Simulation summary

high-temperature germanium disulfide; r²SCAN+rVV10; net magnetic moment 0.00 μB/atom
tetragonal HfTm<sub>4</sub>N<sub>5</sub> (I4/m, #87), neutral nitrogen vacancy; DFT (r2SCAN) (remark: 4f moments left out); change of the net moment by a vacancy 0.00 μB
TiSe3 (P21/m), (201) surface; r²SCAN+rVV10; surface energy 0.33 J/m2
Ca8CoSi8F48 (P1); DFT (r2SCAN); largest atomic moment 2.32 μB; magnetisation 0.04 T
cubic V<sub>2</sub>SiO<sub>7</sub> (Pa-3, #205), fluorine interstitial; DFT (r2SCAN); volume that one added F atom takes up -5.6 Å³; change of the cell's net moment with one F atom added 1 μB
tetragonal GaPtZr<sub>4</sub> (I422, #97), (001) surface plane; DFT (r2SCAN); work function 4.16 eV
monoclinic V<sub>12</sub>SnSr<sub>3</sub>O<sub>32</sub> (Cm, #8); r²SCAN+U; formation energy -2.52 eV/atom
Ca5VO6 (C2/m); hybrid DFT (HSE06); calculated least direct gap 3.19 eV
cubic Y<sub>2</sub>CaO<sub>4</sub> (Fd-3m, #227); HSEsol; formation energy -3.55 eV/atom
Bi8MnAl7(BO3)16 (C2); DFT (r2SCAN); bulk modulus 29 GPa
monoclinic VHfO<sub>4</sub> (P2/c, #13); r²SCAN+U; density 7.90 g/cm³; energy above competing phases 13 meV/atom
rhombohedral Mn<sub>5</sub>Ca<sub>2</sub>Ba<sub>7</sub>O<sub>20</sub> (R-3m, #166); r²SCAN+U; formation energy -2.64 eV/atom
zinc blende GeSi; r²SCAN+rVV10; mean electron effective mass 0.29 m_e
monoclinic V<sub>8</sub>CuCa<sub>7</sub>O<sub>16</sub> (C2/m, #12); r²SCAN+U; net magnetic moment 0.01 μB/atom
Zr2Co3Ga (P63/mmc), (11-22) surface; DFT (r2SCAN); work function 4.06 eV
cubic HgMg<sub>3</sub>Te<sub>4</sub> (P-43m, #215), sodium-for-mercury substitution; the study of a defect (r²SCAN+rVV10, along one configuration coordinate); width of the defect's emission band at half its height, at 300 K 0.31 eV; defect's Huang-Rhys factor 13.4
hexagonal Rh<sub>3</sub>BSb (P6<sub>3</sub>/mmc, #194), (0001) surface plane; DFT (r2SCAN); work function 4.54 eV
hexagonal ScAuO<sub>2</sub> (P6<sub>3</sub>/mmc, #194); DFT (r2SCAN); electronic permittivity 6.61; lowest optical vibration at Γ 46 cm⁻¹; highest vibration at Γ, with the longitudinal shift 696 cm⁻¹
tetragonal BaCuSF (barium copper sulfur fluoride) (P4/nmm, #129); hybrid DFT (HSE06); calculated band gap 2.76 eV; vs experimental value: band gap = 3.2 eV (optical measurement)
rhombohedral Ti<sub>8</sub>O<sub>13</sub> (R-3, #148); hybrid DFT (HSE06); calculated least direct gap 0.63 eV
rhombohedral Sn<sub>2</sub>Ge<sub>3</sub>Te<sub>5</sub> (R3m, #160); r²SCAN+rVV10; shear modulus 20 GPa; Young's modulus 50 GPa
tetragonal CoFe<sub>4</sub> (I4/m, #87), (120) surface plane; DFT (r2SCAN); work function 3.74 eV
tetragonal Al<sub>2</sub>CuLiTe<sub>4</sub> (I-42m, #121); optB86b-vdW; net magnetic moment 0.00 μB/atom
ScRh3Sb (I4mm); DFT (r2SCAN); density 8.63 g/cm³; energy above competing phases 271 meV/atom; cohesive energy 5.08 eV/atom; states at Fermi level 0.68 per eV per atom